Simulation summary

Ti₅S₈ (space group No. 12) by r2SCAN meta-GGA => shear modulus 53 GPa, Young's modulus 127 GPa
CdIn₄Sb₄Se (space group No. 160) by r²SCAN+rVV10 => density 5.64 g/cm³, energy above competing phases 18 meV/atom, cohesive energy 2.87 eV/atom
NbNiAl (space group Imma), (211) surface by r2SCAN meta-GGA => surface energy 2.51 J/m²
Y2FeRh3 (space group P63/mmc) by r2SCAN meta-GGA => net moment 0.00 μB per atom
Al₂O₃(010) surface (space group No. 9) by r2SCAN meta-GGA => surface energy 0.64 J/m² [expt.: Al2O3 (phase not stated): mean surface energy = 0.905 J/m² (polycrystal)]
zinc blende CaS by HSE06 hybrid DFT => volume 31.1 Å³ per atom [expt.: CaS (Fm-3m): volume = 23.03 Å³/atom (diffraction)]
KFeTi₃O₈ (space group No. 8) by DFT (HSE06) => band gap of the HSE06 run from which G0W0 starts 3.73 eV
MnFe₄Ga(12̄2) surface (space group No. 2) by r2SCAN meta-GGA => surface energy 2.03 J/m²